PBEsol gives Hf3CN2 (P-3m1) (+1.6% biaxial strain in the (0001) plane, other dimensions held) a density of states within about 0.2 eV of the Fermi level of 0.280 states/eV per atom.
HSE06 gives cubic cesium tin bromide (Pm-3m) a calculated band gap of 1.25 eV.
PBE predicts that MnSnN2 (C2/m) (biaxially strained by +1.6% in the (010) plane) has a net magnetic moment of 0.00 μB/atom.
PBEsol+U gives BaSrNiWO6 (F-43m) ([001] axis strained by +1.6%, remaining dimensions unchanged) a largest spin moment on one atom of 1.720 μB.
PET-OMat-S (machine-learned potential) predicts that MgZnNI (R3m) has a formation energy of -0.30 eV/atom.
rev-vdW-DF2 gives ordered WGe0.2Si1.8 (Fmm2) (remark: doubtful: the average over energy may be far from the value at the Fermi level itself, and can even change the other way) a density of states within about 0.4 eV of the Fermi level of 0.156 states/eV per atom.
PBEsol gives ordered Cd0.5Zn0.5Te (R3m) (biaxially strained by +2% in the (0001) plane) a mean electron effective mass of 0.06 m_e.
r2SCAN predicts that CeO2 (ceria) (P4_2/mnm) has a calculated smallest direct gap of 2.323 eV. Experiment gives CeO2 (cubic fluorite, Fm-3m) a smallest direct gap of 3.27 eV (powder, UV-vis absorption).
PBE predicts that Er3Ho9Mn2Bi4 (Pm) has a volume of 28.0 Å³/atom.
PBE+D3(BJ) predicts that Ga8Te3Se3S2 (Cm) ([010] axis strained by +4.5%, remaining dimensions unchanged) has an energy relative to the unstrained cell of 12.23 meV/atom and a uniaxial stress, positive in tension of 3.306 GPa.
PBE predicts that YSi2TaO8 (I-4m2) has a lattice constant a of 6.727 Å, a lattice constant c of 5.987 Å, a density of 5.565 g/cm³, a mean distance to the nearest neighbour of 1.732 Å, a shortest distance from Ta to its first shell of neighbours of 2.113 Å and a longest distance from Ta to its first shell of neighbours of 2.185 Å.
RPBE gives YSc4GaN6 (Cmmm) a calculated smallest direct gap of 0.415 eV.
PBE predicts that Cs2TaNbO6 (Pmm2) has a formation energy of -2.54 eV/atom.
SevenNet-l3i5 (machine-learned potential) gives Mg3HgF8 (C2/m) (remark: without LO-TO splitting) a highest zone-center phonon frequency of 468 cm-1.
RPBE predicts that GeSi3O8 (C2) (+1% biaxial strain in the (001) plane) has a hole mass (harmonic mean over directions) of 2.463 m_e.
HSE06@PBE gives Ga4TeSe3 (P3m1) (+2.4% biaxial strain in the (0001) plane, other dimensions held) a calculated band gap of 0.53 eV.
PBEsol predicts that CeAlGe (I41md) has a density of states within about 0.2 eV of the Fermi level of 2.162 states/eV per atom, a spin polarisation near the Fermi level of 76.93 % and a largest spin moment on one atom of 0.695 μB.
PBEsol predicts that Ge2ZrHfO6 (P4/mmm) (remark: doubtful) has a hole mass (harmonic mean over directions) of 1.628 m_e.
PBEsol predicts that Pb6SnS7 (R-3) (-3% uniaxial deformation along [11-20]) has a lattice constant c of 10.32 Å, a density of 7.482 g/cm³, a mean distance to the nearest neighbour of 2.903 Å, a shortest distance from S to its first shell of neighbours of 2.874 Å, a longest distance from S to its first shell of neighbours of 2.974 Å and a mean transverse strain of 1.036 %.
SevenNet-l3i5 (machine-learned potential) gives Ta4CrC5 (R-3m) a bulk modulus of 285 GPa.
GFN1-xTB (tight binding) predicts that Ge7C5 (R3) (remark: without LO-TO splitting) has a highest zone-center phonon frequency of 852 cm-1.
PBEsol predicts that NiCu3 (Cmmm) (under an applied pressure of 1.5 GPa) has a density of states within about 0.2 eV of the Fermi level of 0.507 states/eV per atom and a mean Fermi velocity of 5.488 10⁵ m/s.
HSE06@PBE predicts that an isolated sheet of In3Ga3S2Se4 (remark: doubtful) has an ionization energy of 6.50 eV.
PET-MAD-S 1.6 (machine-learned potential) gives MoP (molybdenum phosphide) (P-6m2) a lowest optical phonon at the zone centre (negative if imaginary) of 342.4 cm⁻¹.
PBE gives alpha-cristobalite silica (P4_12_12) a lowest optical phonon at the zone centre (negative if imaginary) of 33.90 cm⁻¹.
r2SCAN gives LaCeAl2Sn2 (P-6m2) a largest spin moment on one atom of 0.992 μB.
PBEsol gives Ti2NbMoAl12 (Pmmm) a lattice constant a of 3.803 Å, a lattice constant b of 7.602 Å, a lattice constant c of 8.514 Å, a density of 4.105 g/cm³, a mean distance to the nearest neighbour of 2.684 Å and a shortest distance from Ti to its first shell of neighbours of 2.682 Å.
LDA predicts that TiPt2SeTe5 (P3m1) has a density of states within about 0.2 eV of the Fermi level of 0.497 states/eV per atom and a largest spin moment on one atom of 0.024 μB.
r2SCAN+rVV10 predicts that CuTa2P3F3 (Cm) has a formation energy of -1.19 eV/atom.
LDA predicts that L11 NiCu (R-3m) has a formation energy of 0.00 eV/atom.
PBE+D4 predicts that ordered HgSe0.5Te0.5 (R3m) (constrained to the Cd2SeTe lattice) (remark: without LO-TO splitting) has a highest zone-center phonon frequency of 164 cm-1.
PBEsol gives an isolated sheet of WReSe4 a mean distance to the nearest neighbour of 2.508 Å, a height between the outermost atoms of 3.613 Å, a lattice constant a of 3.192 Å, a lattice constant b of 5.709 Å and a mean distance from the Re site to its 6 nearest neighbours of 2.515 Å.